Formula	Space group	Case	measured	Functional	Remark	Result
Cs2AgAuCl6	Fm-3m	-	-	PBEsol+D3(BJ)	-	electronic DOS in a window of about ±0.2 eV centered on the Fermi energy 0.227 states/eV per atom
high quartz (SiO2)	-	+4.5% (0001) biaxial strain, out-of-plane dimension fixed	unstrained SiO2 (P42/mnm): optical gap 8.75 eV (single crystal, 290 K, optical absorption threshold)	PBE0@PBE	-	computed smallest direct gap 7.901 eV
MnFe2Co4Ni5	Pmmm	+3.6% [001] uniaxial strain, lateral dimensions fixed	-	r²SCAN+rVV10	-	electronic DOS in a window of about ±0.4 eV centered on the Fermi energy 0.705 states/eV per atom; spin polarization near the Fermi level -55.52 %; maximum local spin moment 3.322 Bohr magnetons
Pb2SnTiO6	Amm2	-	-	DFT-PBEsol	without LO-TO splitting	maximum zone-center phonon frequency (no LO-TO splitting) 770 cm^-1